At the r²SCAN+D3(BJ)+SOC level, PdPtAgGa (space group I4/mmm) (-2% biaxial strain in the (001) plane) shows a volume of 14.8 Å³ per atom. At the PBEsol level, BaSn2S3 (space group I4/mmm) shows a volume of 26.7 Å³ per atom. In experiments on BaSn2S3 (P21/m), the volume is 26.70 Å³/atom (diffraction).